Calculated properties

When PbFe2HfO6 (R3) is calculated with SevenNet-l3i5 (machine-learned potential) (remark: without LO-TO splitting), the highest zone-center phonon frequency is 626 cm-1.
We ran PET-OMat-S (machine-learned potential) on B<sub>6</sub>PSb<sub>5</sub> (P3m1) (remark: without LO-TO splitting) and found that its highest zone-center phonon frequency is 724 cm-1.
We ran PET-OMAD-S (machine-learned potential) on TaNbVC<sub>2</sub> (R3m) (remark: without LO-TO splitting) and found that its highest zone-center phonon frequency is 681 cm-1.
When hcp Re (P6<sub>3</sub>/mmc) (+1.5% (0001) biaxial strain) is calculated with EAM (force field) (remark: without LO-TO splitting), the highest zone-center phonon frequency is 249 cm-1.
When TiNb2Si6 (C222) is calculated with LDA (remark: without LO-TO splitting), the highest zone-center phonon frequency is 415 cm-1.
We ran LDA on AgScO<sub>2</sub> (R-3m) (remark: without LO-TO splitting) and found that its highest zone-center phonon frequency is 535 cm-1.
Experiment gives Sn (diamond cubic (alpha-Sn), Fd-3m) a highest zone-centre phonon of 198 cm⁻¹ (film, 300 K, Raman spectroscopy). We ran r²SCAN on gray tin (Sn) (-1.5% (001) biaxial strain) (remark: without LO-TO splitting) and found that its highest zone-center phonon frequency is 193 cm-1.
We ran PBEsol on InAl<sub>2</sub> (I4/mmm) (under an applied pressure of 4 GPa) (remark: without LO-TO splitting) and found that its highest zone-center phonon frequency is 295 cm-1.
When NaLi<sub>2</sub>Bi<sub>3</sub>S<sub>6</sub> (C2/m) (+3% (010) biaxial strain) is calculated with r²SCAN (remark: without LO-TO splitting), the highest zone-center phonon frequency is 256 cm-1.
We ran MACE-MPA-0 (machine-learned potential) on MgZnO<sub>2</sub> (P3m1) (+3% shear, axes [1-100] and [11-20]) (remark: without LO-TO splitting) and found that its highest zone-center phonon frequency is 507 cm-1.
When La<sub>2</sub>PbZrO<sub>6</sub> (R32) is calculated with MACE-MPA-0 (machine-learned potential) (remark: without LO-TO splitting), the highest zone-center phonon frequency is 681 cm-1.
When Ag<sub>3</sub>Zn<sub>3</sub>Ga<sub>2</sub> (P-6m2) is calculated with MACE-MPA-0 (machine-learned potential) (remark: without LO-TO splitting), the highest zone-center phonon frequency is 162 cm-1.
We ran PET-OMat-S (machine-learned potential) on Rb2InAlSe4 (I-42m) (remark: without LO-TO splitting) and found that its highest zone-center phonon frequency is 339 cm-1.
We ran LDA on B2 NiAl (Pm-3m) (remark: without LO-TO splitting) and found that its highest zone-center phonon frequency is 309 cm-1.
Experiment gives NaBr (Fm-3m) a highest zone-centre phonon of 135 cm⁻¹ (film, far-infrared transmission). We ran PBE on rock-salt NaBr (remark: without LO-TO splitting) and found that its highest zone-center phonon frequency is 133 cm-1.
We ran GFN1-xTB (tight binding) on SnSi3 (P-4m2) (+1.5% uniaxial strain along [110]) (remark: without LO-TO splitting) and found that its highest zone-center phonon frequency is 452 cm-1.
When SnGe<sub>3</sub> (P-3m1) (+0.8% (0001) biaxial strain) is calculated with GFN1-xTB (tight binding) (remark: without LO-TO splitting), the highest zone-center phonon frequency is 237 cm-1.
We ran PBEsol on PbHgSSe (P4/mmm) (remark: without LO-TO splitting) and found that its highest zone-center phonon frequency is 169 cm-1.
Experiment gives Si0.5Ge0.5 (diamond-type random alloy, Fd-3m) a highest zone-centre phonon of 490 cm⁻¹ (film, 300 K, Raman scattering). We ran PET-OMAD-S (machine-learned potential) on SiGe (P3m1) (biaxially strained by +1.5% in the (0001) plane, cell otherwise fixed) (remark: without LO-TO splitting) and found that its highest zone-center phonon frequency is 450 cm-1.
In the lab, SiO2 (P3121) shows a highest zone-centre phonon of 1157 cm⁻¹ (1.5 K, infrared reflectivity fit). When alpha-quartz SiO2 (P3121) is calculated with non-SCC DFTB (tight binding) (remark: without LO-TO splitting), the highest zone-center phonon frequency is 1178 cm-1.
We ran MACE-MPA-0 (machine-learned potential) on Mg<sub>2</sub>Zn<sub>3</sub>O<sub>5</sub> (Imm2) (remark: without LO-TO splitting) and found that its highest zone-center phonon frequency is 563 cm-1.
We ran PET-OMAD-S (machine-learned potential) on PbGe4Se3Te2 (R3m) (remark: without LO-TO splitting) and found that its highest zone-center phonon frequency is 180 cm-1.
In the lab, Si0.75Ge0.25 (diamond-type random alloy, Fd-3m) shows a highest zone-centre phonon of 502 cm⁻¹ (film, 300 K, Raman scattering). When GeSi<sub>3</sub> (P-4m2) (-1.5% (001) biaxial strain) is calculated with PBE (remark: without LO-TO splitting), the highest zone-center phonon frequency is 486 cm-1.
When CaCdAsBr (P-6m2) is calculated with MACE-MPA-0 (machine-learned potential) (remark: without LO-TO splitting), the highest zone-center phonon frequency is 214 cm-1.
We ran MACE-MPA-0 (machine-learned potential) on PtCu<sub>2</sub>Al<sub>3</sub> (Fmm2) (remark: without LO-TO splitting) and found that its highest zone-center phonon frequency is 352 cm-1.
We ran vdW-DF-C09 on In<sub>2</sub>TeSe (R3m) (remark: without LO-TO splitting) and found that its highest zone-center phonon frequency is 214 cm-1.
When CdHgSSe (R3m) (-0.5% uniaxial strain along [0001]) is calculated with PBEsol (remark: without LO-TO splitting), the highest zone-center phonon frequency is 259 cm-1.
When TiSiO4 (I-4) is calculated with PW91 (remark: without LO-TO splitting), the highest zone-center phonon frequency is 1058 cm-1.
We ran LDA on rock-salt TiN (Fm-3m) (-1.5% biaxial strain in the (001) plane) (remark: without LO-TO splitting) and found that its highest zone-center phonon frequency is 601 cm-1.
When Zr<sub>2</sub>PtAg (P4/mmm) (fixed Zr<sub>2</sub>PtCu cell) is calculated with EAM (force field) (remark: without LO-TO splitting), the highest zone-center phonon frequency is 210 cm-1.
We ran PET-OMat-S (machine-learned potential) on YScN<sub>2</sub> (P4/mmm) (remark: without LO-TO splitting) and found that its highest zone-center phonon frequency is 507 cm-1.
When hcp Ir is calculated with revPBE (remark: without LO-TO splitting), the highest zone-center phonon frequency is 197 cm-1.